Calculated properties

We ran SevenNet-l3i5 (machine-learned potential) on orthorhombic CGeSi4 (Imm2) (+1.5% [100] uniaxial strain) (remark: doubtful: it relaxed to a cell whose proportions differ from the given one's by over 8%) and found that its energy difference ΔE with respect to the unstrained lattice is 1.376 meV/atom and its tension-positive uniaxial stress is 1.717 GPa.
We ran DFT-PBE on tetragonal PbTiO3 (P4mm) (-0.75% [110] uniaxial strain) (remark: without LO-TO splitting) and found that its highest Γ-point phonon frequency is 750 cm-1. As measured, unstrained PbTiO3 (tetragonal perovskite, P4mm) has a highest zone-centre phonon of 626.8 cm⁻¹ (ceramic, 300 K, unpolarised Raman).
When orthorhombic Sc2InN3 (Immm) ((001) plane strained biaxially by -2.4%) is calculated with PET-OMAD-S (machine-learned potential), the energy difference ΔE with respect to the unstrained lattice is 17.85 meV/atom and the mean in-plane stress (negative in compression) is -10.62 GPa.
When orthorhombic Ga2TeSe (Fmmm) ((001) plane strained biaxially by -0.5%) is calculated with DFT-PBE, the maximum first-shell Ga–neighbour separation r_max is 3.419 angstrom and the strain perpendicular to the (001) plane is 0.286 %.
When rhombohedral Na2TaNbO6 (R3) ((0001) plane strained biaxially by +0.75%) is calculated with DFT-PBE, the energy difference ΔE with respect to the unstrained lattice is 1.300 meV/atom and the mean in-plane stress (negative in compression) is 2.060 GPa.
When T′-Nd2CuO4 (I4/mmm) ((001) plane strained biaxially by -1%) is calculated with DFT-PBE, the average volume per atom is 13.2 Å3/atom. Experimentally, unstrained Nd2CuO4 (I4/mmm) has a volume of 13.45 Å³/atom (20 K, diffraction).
When monoclinic Ti4VCrC4 (C2/m) is calculated with DFT (LDA), the average volume per atom is 10.6 Å3/atom.
We ran DFT-PBE on VZrC2 (P4/mmm) (on the lattice of HfZrC2) and found that its ωp (basal plane) is 3.619 eV, its c-axis Drude plasma frequency is 4.715 eV, its directionally averaged resistivity–mean free path product is 11.54 10⁻¹⁶ Ω m², its bulk resistivity × MFP, basal plane is 13.94 10⁻¹⁶ Ω m², its ρλ figure of merit for c-axis transport is 8.586 10⁻¹⁶ Ω m² and its Poisson's ratio (Voigt–Reuss–Hill average) is 0.154.
We ran DFT-PBEsol on monoclinic SiC3O8 (C2) and found that its lowest optical phonon frequency at Γ (imaginary shown as negative) is 134.4 cm-1.
When GeSi3 (R3m) (at 0.5 GPa) is calculated with HSE06@PBE, the computed Eg^dir is 1.682 eV.
We ran DFT-PBEsol on monoclinic TaVO5 (Pm) (at p = 1.5 GPa) and found that its average volume per atom is 12.1 Å3/atom. Experimentally, TaVO5 (Pnma) at ambient pressure has a volume of 16.19 Å³/atom (diffraction).
We ran DFT-PBEsol on orthorhombic Pb3F5I (Cmc21) (at p = 3 GPa) and found that its maximum first-shell Pb–neighbour separation r_max is 2.963 angstrom and its relative change in volume ΔV/V0 is -6.250 %.
When rhombohedral Pb5C4Ge (R3m) is calculated with DFT-PBEsol, the formation energy from the elements is 1.30 eV per atom.
When HfNb3N4 (Imm2) is calculated with DFT-r2SCAN, the formation energy from the elements is -1.49 eV per atom.
We ran DFT-PBE on rhombohedral Bi2PbSnO6 (R-3) and found that its mass per unit volume is 8.178 g/cm^3, its mean NN distance is 2.199 angstrom, its cell length a is 6.333 angstrom, its unit cell dimension c is 14.73 angstrom and its average of the 6 shortest interatomic distances from the Bi site is 2.422 angstrom.
We ran DFT-PBEsol on face-centered cubic Ta and found that its mass per unit volume is 16.50 g/cm^3, its mean NN distance is 2.953 angstrom, its cell length a is 4.176 angstrom and its shortest Ta nearest-neighbor distance is 2.953 angstrom. As measured, Ta (Im-3m) has a density of 16600 kg/m³ (at STP).